Computed values

## bare GaAs(110) surface, reaction In (adatom) + Ga (top layer) → In (top layer) + Ga (adatom) (incorporation of an adatom), in-plane supercell area 1.35 nm²
r2SCAN+rVV10 results
remark: not checked against measurements
reaction energy for incorporation (negative = exothermic): 0.43 eV

## the gas-phase reaction SiCl3(CH2CH2CH3) + cyclo[CH2SiH2CH2SiH2] → SiCl2(CH2CH2CH3)(CH2SiH2CH2SiH2Cl), second reactant: a molecular model of a carbosilane ring of two Si; surface modeled: a low-k organosilicate
transition-state theory with Eckart tunneling on r2SCAN-D4//ωB97X-D3(BJ) results
remark: not checked against measurements
log10(k∞/cm³ molecule⁻¹ s⁻¹) at 100 °C: -41.5
log10(k∞/cm³ molecule⁻¹ s⁻¹) at 200 °C: -36.1
log10(k∞/cm³ molecule⁻¹ s⁻¹) at 300 °C: -32.6
log10(k∞/cm³ molecule⁻¹ s⁻¹) at 400 °C: -30.1

## LuRhIn (Pnma), after r2SCAN structural relaxation, unit cell with b < a < c
PBEsol results
resistivity–mean free path product for transport along a, constant-λ approximation: 17.8 ×10⁻¹⁶ Ω m²
b-axis ρ₀λ figure of merit in the constant-mean-free-path approximation: 11.3 ×10⁻¹⁶ Ω m²
c-axis ρ₀λ figure of merit in the constant-mean-free-path approximation: 37.7 ×10⁻¹⁶ Ω m²
resistivity times electron mean free path (same λ for all states, from the directional mean of the conductivity): 17.5 ×10⁻¹⁶ Ω m²

## C (Fd3̄m), vacancy, spin magnetic moments of 0 and 1 μB in charge states 0 and -1, respectively, metastable in charge state -1
DD-r2SCAN results
remark: the spin is unsure; may be a broken-symmetry spin state
E(−1/0) - E_VBM: 2.75 eV
E_CBM - E(−1/0): 2.84 eV

## amorphous GaZnO_x (Ga/Zn = 5/1), O atom (neighbours Ga at 1.81 Å (which has 3 O), Ga at 1.88 Å (4 O), Ga at 1.97 Å (5 O); 1.96 Å from the defect) at an O vacancy holding one H (charge 0; as H on metal; the missing O was bonded to 3 Ga; nearest metals Ga at 1.6 Å, Ga at 1.7 Å, Ga at 1.9 Å, Zn at 3.2 Å and Ga at 3.3 Å)
HSE06 on r2SCAN geometries results
remark: a learned potential made the glass; this form is never the stable one in HSE06
Ns↑ − Ns↓ in the atom's PAW sphere: 0.005 electrons
atomic p spin population (PAW sphere): 0.078 electrons

## an extra Mo atom in amorphous GeSe2, charge 0, mean over cells' lowest sites
r²SCAN results
remark: not checked against measurements; a learned potential made the glass; the guest binds to a flaw of the glass in some cells; the glass settled further in some cells
solution energy referenced to bulk Mo: -0.15 eV
formation energy with μ_Mo set to the energy of an isolated Mo atom: -5.77 eV

## SrBi₃ (Pm3̄m)
PBEsol results
remark: without dispersion, so weakly bound layers or chains may lie too far apart
unit-cell edge length a: 4.986 Å
measured: a = 5.05 Å (fast-scan powder XRD)

## pristine Cu(100), ordered monolayer of the amine C4H11N (R-NH2 → RNH2*, R = butyl), 2-molecule cell, 5.26 molecules/nm²
optB88-vdW on rev-vdW-DF2 geometries results
remark: not checked against measurements
energy change per molecule on reaction of the gas with the uncoated surface (negative if energy is released): -0.99 eV

## HfAl (Cmcm), Hf interstitial, with one aluminum atom dislodged from its original site
r²SCAN results
remark: may depend on the cell's size
defect relaxation volume (192-site supercell): 29.2 Å^3
shortest defect–Al distance: 2.76 Å

## CHC* on N-precovered Ru(0001), 3.9 N nm⁻², slab cell with a surface area of 1.02 nm²
RPBE//rev-vdW-DF2 results
remark: the same calculation in rev-vdW-DF2 missed its lab check on clean surfaces; the layer rearranges into a higher form than its reference, and a lower one may exist; the search may have missed a lower arrangement of the layer
energy of formation from CH₄(g) and H₂(g): 3.37 eV
adsorption energy relative to that on the clean surface (positive = destabilized): 0.80 eV

## adsorbed Ir(CO) on Ir(111)
rev-vdW-DF2 results
q_ads (Bader): 0.00 e
change in work function due to adsorption of one adsorbate per 1.03 nm²: -0.03 eV
top harmonic vibrational frequency of the adsorbed species: 1971 1/cm

## tetragonal (P42/nmc) ZrO2 with Al on 3.12% of the cation sites, Y on 3.12% of the cation sites and compensating vacancies on 1.56% of the O sites, stress-free, one quasi-random Zr30AlYO63 cell
PBEsol results
remark: not checked against measurements
one third of the trace of the optical dielectric tensor: 5.46